Calculated properties

Crystal & Space group & Functional & Theoretical E_g^SOC [eV] & expt. \\
\hline
Rh₄Pt₃SrO₁₂ & No. 204 & r²SCAN & 0.00 & - \\
TaTe₂ & No. 62 & r²SCAN+rVV10 & 0.00 & TaTe2 (C2/m): band gap 0 eV (metallic, no gap) \\
Pd₃RhSb₂ & No. 12 & r²SCAN & 0.00 & - \\
Ga₂Ir₄MnMg & No. 123 & r²SCAN & 0.00 & - \\
Ba2ZnSn & P21/m & r²SCAN & 0.00 & - \\
AuSbAs₂ & No. 12 & r²SCAN & 0.00 & - \\
Ta₂Ti & No. 136 & r²SCAN & 0.00 & - \\
AuGe₁₃Si₁₇P & No. 1 & r²SCAN & 0.00 & - \\